{"formula": "beta-Si3N4", "sg": "P63/m", "case": "started as P63", "xc": "GGA-PBEsol", "volume [Å³ per atom]": 10.6, "measured": "volume 10.39 Å³/atom (200 K, diffraction)"}
{"formula": "tetragonal BaSnO₂S", "sg": "P4/mmm", "case": "at 10 GPa", "xc": "r²SCAN", "volume [Å³ per atom]": 16.6}
{"formula": "trigonal GaAl₂As₂Bi", "sg": "P3m1", "xc": "PET-OMAD-S (machine-learned potential)", "volume [Å³ per atom]": 25.6}
{"formula": "Li2TaSbO6", "sg": "P4/m", "xc": "RPBE", "volume [Å³ per atom]": 11.7}
{"formula": "D019 YAl₃", "case": "ε_biax = -2.4% in the (0001) plane", "xc": "LDA", "volume [Å³ per atom]": 18.0}
{"formula": "H2NiO2", "sg": "P-3m1", "case": "+0.75% biaxial strain in the (0001) plane", "xc": "vdW-DF-C09", "volume [Å³ per atom]": 7.3, "measured": "unstrained H2NiO2 (P-3m1): volume 7.80 Å³/atom (293 K, diffraction)"}
{"formula": "orthorhombic HfNb₂WN₄", "sg": "Pmm2", "case": "ε_biax = +1% in the (001) plane", "xc": "PET-MAD-S 1.6 (machine-learned potential)", "volume [Å³ per atom]": 10.8}
{"formula": "Al2PAs", "sg": "R3m", "case": "+1% biaxial strain in the (0001) plane", "xc": "LDA", "volume [Å³ per atom]": 21.5}
{"formula": "HfMoO5", "sg": "Pm", "case": "-1.5% uniaxial strain along [100]", "xc": "PET-MAD-S 1.6+D3(BJ) (machine-learned potential)", "volume [Å³ per atom]": 13.2}
{"formula": "monoclinic TiRe₇", "sg": "P2/m", "xc": "r²SCAN", "volume [Å³ per atom]": 14.8}
{"formula": "trigonal CdZn₅S₆", "sg": "P3m1", "xc": "PET-OMat-S (machine-learned potential)", "volume [Å³ per atom]": 21.1}
{"formula": "tetragonal ordered Al₀.₅In₀.₅As", "sg": "P4/mmm", "xc": "SevenNet-l3i5 (machine-learned potential)", "volume [Å³ per atom]": 21.9}
{"formula": "W4Mo2Ir3Ag3", "sg": "Pm", "case": "-3% biaxial strain in the (001) plane", "xc": "rSCAN", "volume [Å³ per atom]": 14.9}
{"formula": "B2 IrAl", "sg": "Pm-3m", "xc": "vdW-DF-cx", "volume [Å³ per atom]": 13.5}
{"formula": "cubic K₂AgCoF₆", "sg": "Fm-3m", "case": "ε_biax = +0.5% in the (001) plane", "xc": "GGA-PBE", "remark": "doubtful", "volume [Å³ per atom]": 15.8}
{"formula": "orthorhombic TlY₂CuS₄", "sg": "Cmcm", "xc": "GGA-PBEsol", "volume [Å³ per atom]": 22.0}
{"formula": "TiWN", "sg": "Cm", "case": "-1.5% biaxial strain in the (001) plane", "xc": "PET-OMAD-S (machine-learned potential)", "volume [Å³ per atom]": 11.7}
{"formula": "Sn4SSe2Te", "sg": "Pmm2", "case": "+2% biaxial strain in the (001) plane", "xc": "GGA-PBEsol", "volume [Å³ per atom]": 27.5}
{"formula": "Sr2HfZrO6", "sg": "P4/mmm", "case": "at 8 GPa", "xc": "PET-MAD-S 1.6 (machine-learned potential)", "volume [Å³ per atom]": 13.5}
{"formula": "Sn2PtS5Se", "sg": "Cm", "case": "+3% biaxial strain in the (100) plane", "xc": "PBE+D3(BJ)", "volume [Å³ per atom]": 22.5}
{"formula": "MnTa2W2Cr", "sg": "C2/m", "xc": "PET-OMat-S (machine-learned potential)", "volume [Å³ per atom]": 15.5}
{"formula": "tetragonal TiYAl₂O₆", "sg": "P4/mmm", "case": "at 20 GPa", "xc": "GGA-PBEsol", "volume [Å³ per atom]": 8.9}
{"formula": "Ta2Nb4C3", "sg": "C2/m", "case": "C2/m order with 44% unlike pairs", "xc": "r²SCAN", "volume [Å³ per atom]": 14.0}
{"formula": "rhombohedral CuZrN₂", "sg": "R-3m", "xc": "GGA-PBE", "volume [Å³ per atom]": 11.2}